DFT results

## SrLaCuTe₃ (Cmcm, orthorhombic), zinc substituting for copper (ZnCu), 1 in 6
r2SCAN meta-GGA results
a-axis lattice constant: 4.434 Å
cell length b: 14.63 Å
c lattice constant: 12.00 Å
average nearest-neighbor distance at the 4-coordinate dopant site: 2.685 Å
ΔV/V (per-atom volumes): 0.362 %

## Hf4Mn (I4/m), neutral C interstitial, 25-atom cell, Hf-rich
r2SCAN meta-GGA results
E_form: -1.69 eV

## Nb12Al13Co (P2/m), far pair
HSEsol results
D(E) averaged from about 0.4 eV below to about 0.4 eV above E_F: 0.410 states/eV per atom

## Hf₂SnS₂Se₄ (Cm, monoclinic)
MACE-MPA-0+D3(BJ) (machine-learned potential) results
cell volume per atom: 23.7 Å3/atom

## GdAuCu₄ (F4̄3m, cubic), zinc substituting for copper (ZnCu), 1 in 16
DFT (PBEsol) results
D(E) averaged from about 0.4 eV below to about 0.4 eV above E_F: 0.482 states/eV per atom
spin polarisation in the vicinity of the Fermi level: -9.55 %
total spin moment per cell: 28.3 μ_B
maximum local spin moment: 6.982 μ_B

## KZnP (P6₃/mmc, hexagonal)
HSE06 hybrid DFT results
cell volume per atom: 24.7 Å3/atom
measured: volume = 24.48 Å³/atom (diffraction)

## Ba₂GeO₄ (P2₁/m, monoclinic)
HSE06+BSE results
refractive index n at 589 nm with electron-hole interaction: 1.930
measured: Ba2GeO4 (orthorhombic, Pnma): refractive index = 1.87 (at 589 nm, greatest principal value)

## TaW5Mo3 (P-1)
HSEsol results
D(E) averaged from about 0.4 eV below to about 0.4 eV above E_F: 0.341 states/eV per atom

## NdTiGe (P4/nmm)
PBEsol+SOC results
D(E) averaged from about 0.2 eV below to about 0.2 eV above E_F: 3.180 states/eV per atom
maximum local spin moment: 3.129 μ_B
maximum absolute local orbital moment: 2.624 μ_B
measured: ordered moment = 2.6 μB (for Nd, 2 K, neutron powder diffraction)

## Fe3Al2B2 (Cmmm), (110) surface, 8.5 Å film
r2SCAN meta-GGA results
remark: doubtful
vacuum work function: 4.78 eV

## Pt2CuAl3 (P-4m2), Pb substituting for Al (next to 4 Pt), 1 in 12
HSE06 hybrid DFT results
D(E) averaged from about 0.4 eV below to about 0.4 eV above E_F: 0.329 states/eV per atom

## Zr₄SeS (C2/m, monoclinic)
r2SCAN meta-GGA results
remark: doubtful: the average over energy may be far from the value at the Fermi level itself, and can even change the other way
D(E) averaged from about 0.4 eV below to about 0.4 eV above E_F: 0.543 states/eV per atom

## NbW₂Mo₂S₁₀ (Cm, monoclinic)
r2SCAN+D3(BJ) results
mean interlayer spacing ⟨d⟩: 6.051 Å

## V₈Ru (I4/mmm, tetragonal), (110) surface, 12.6 Å film
r2SCAN meta-GGA results
vacuum work function: 4.88 eV

## V6PtIn (Pm-3), neutral Pt-on-In antisite, 32-atom cell
mBEEF results
D(E) averaged from about 0.4 eV below to about 0.4 eV above E_F: 1.149 states/eV per atom

## CsPdTe (C2/m, monoclinic), neutral palladium vacancy defect (VPd), 36-atom cell, from the pure elements
AM05 results
remark: doubtful: it includes the strain energy of another functional's geometry
E_form: 0.50 eV